orthorhombic YbCl2 [Pbca, orthorhombic] by HSE06+D3 → atomic volume 24.6 Å³/atom; vs expt.: volume = 25.61 Å³/atom (diffraction)